{"compound": "Bi4O7", "space_group": "P-1", "method": "r2SCAN", "density [g/cm³]": 9.14, "energy above competing phases [meV/atom]": -14, "cohesive energy [eV/atom]": 3.80}
{"compound": "rhombohedral germanium(II) telluride", "experimental value": "band gap = 0.6 eV (distorted rock salt)", "method": "HSE06", "calculated band gap [eV]": 0.72}
{"compound": "ZnWO4 (zinc tungsten oxide)", "space_group": "P2/c", "method": "an optimally tuned hybrid (PBE-based, with a spin-orbit correction)", "calculated excess of the least direct gap over the band gap, by the optimally tuned hybrid [eV]": 0.03}
{"compound": "RbSn3As3", "space_group": "Pnma", "method": "DD-RSH-CAM with spin-orbit coupling", "calculated band gap [eV]": 1.23}